First-principles data

1. Ag$_{6}$Ni$_{5}$O$_{8}$ in P2/m, no. 10: r²SCAN volume per atom 12.0 Å3/atom
2. Cs2HgGe4 in Pmmn: r²SCAN+rVV10 shear modulus 8 GPa, Young's modulus 21 GPa
3. AuTeI in P2$_{1}$/c, no. 14: HSE06+D3 volume per atom 30.3 Å3/atom [expt.: volume = 32.36 Å³/atom (diffraction)]
4. Li3Ca4Ag in Im-3m: PBE net magnetization 0.00 μB per atom
5. CsNaAu2S2 in Cmme: r²SCAN+rVV10 volume per atom 26.9 Å3/atom
6. FePtO$_{3}$(OH) in P2$_{1}$, no. 4: r²SCAN+U largest local moment 3.91 μ_B, J$_{s}$ 0.00 T, lowest energy among non-FM spin configurations, referenced to FM -75.4 meV per magnetic atom
7. VW$_{6}$BC$_{2}$ in Cmc2$_{1}$, no. 36: r²SCAN volume per atom 12.2 Å3/atom
8. LiSn in I41/a: r²SCAN volume per atom 23.0 Å3/atom [expt.: LiSn (P2/m): volume = 20.53 Å³/atom (diffraction)]
9. PbPtF$_{4}$ in I4/mcm, no. 140: r²SCAN heat of formation -1.88 eV/atom
10. FeTiSbO$_{6}$ in R3, no. 146: r²SCAN+U heat of formation -2.11 eV/atom
11. KFeTe$_{2}$ in I-4m2, no. 119: r²SCAN heat of formation -0.56 eV/atom
12. rhombohedral VI$_{3}$ in R-3, no. 148: r²SCAN+rVV10 heat of formation -0.69 eV/atom [expt.: formation enthalpy = -67 kcal/mol (BiI3 type, 298 K)]
13. Co2OCl2 in I-4m2: r²SCAN+rVV10 volume per atom 17.6 Å3/atom
14. FrFeF6 in R-3: r²SCAN+U reaction energy for F$_{2}$ evolution 1.15 eV per molecule, first-stage gravimetric F$_{2}$ release capacity 9.7 %
15. Ag$_{2}$PdCl$_{4}$ in Cmce, no. 64: PBE volume per atom 24.9 Å3/atom [expt.: volume = 23.43 Å³/atom (diffraction)]
16. Sr$_{6}$Ni$_{2}$Sn in Immm, no. 71: r²SCAN heat of formation -0.16 eV/atom
17. GdMoC$_{2}$ in Pnma, no. 62: LDA theoretical density 9.13 g/cc, D(E$_{F}$) 0.36 per eV per atom
18. TlAgF2 in C2/c: r²SCAN+rVV10 net magnetization 0.00 μB per atom
19. Nb$_{2}$CrB$_{6}$ in P6/mmm, no. 191, spin-paired calculation: r²SCAN B$_{0}$ 298 GPa
20. KSeO3 in P321: r²SCAN net magnetization 0.00 μB per atom
21. tetragonal TmCu2Ge2 in #139: r²SCAN (remark: 4f moments left out) net magnetization 0.00 μB per atom
22. Rb$_{4}$I$_{3}$ in I4/mmm, no. 139: HSE06 theoretical E$_{g}$ 0.00 eV
23. RbIn3As3 in Pm-3n: the learned potential PET-MAD, at its own relaxed structure and not DFT's V$_{0}$ (MLIP-relaxed structure) 31.51 Å3/atom, MLIP formation energy (MLIP-relaxed structures) -0.357 eV/atom, ML-potential decomposition energy (negative if stable, all structures relaxed with the same potential) 105 meV/atom
24. WS$_{2}$ in P31m, no. 157: PBE theoretical E$_{g}$ 0.74 eV [expt.: WS2 (P63/mmc): band gap = 1.4 eV (bulk, indirect)]
25. K$_{2}$Nb$_{2}$MoO$_{9}$ in P-1, no. 2: r²SCAN volume per atom 13.1 Å3/atom
26. K$_{2}$Mn$_{5}$Cl$_{12}$ in C2/m, no. 12: r²SCAN+U+rVV10 (remark: the magnetic order is undecided) largest local moment 4.49 μ_B, J$_{s}$ 0.00 T, lowest energy among non-FM spin configurations, referenced to FM -6 meV per magnetic atom
27. VO in P6$_{3}$/mmc, no. 194: r²SCAN largest local moment 1.97 μ_B, J$_{s}$ 0.00 T, lowest energy among non-FM spin configurations, referenced to FM -500 meV per magnetic atom
28. GaSbO4 in P2/c, no spin: r²SCAN+rVV10 heat of formation -1.86 eV/atom
29. AgSbP2 in I-42d: r²SCAN+rVV10 volume per atom 23.9 Å3/atom
30. FeTe in C2/m: r²SCAN+rVV10 net magnetization 0.00 μB per atom
31. NaAlS$_{2}$ in R-3m, no. 166: PBEsol, quasi-harmonic to first order mean linear thermal expansivity at 300 K calculated with the PBEsol functional 16.5 ppm/K, PBEsol Grüneisen parameter γ at 300 K 1.43, isochoric thermal pressure coefficient at 300 K calculated with the PBEsol functional 2.97 MPa/K, α$_{a}$ at 300 K (PBEsol) 13.5 ppm/K, PBEsol thermal expansion coefficient of lattice parameter b at T = 300 K 13.5 ppm/K, PBEsol thermal expansion coefficient of lattice parameter c at T = 300 K 22.5 ppm/K
32. IrSeI in F-43m: rev-vdW-DF2 theoretical density 8.13 g/cc, energy relative to the most stable decomposition products 57 meV/atom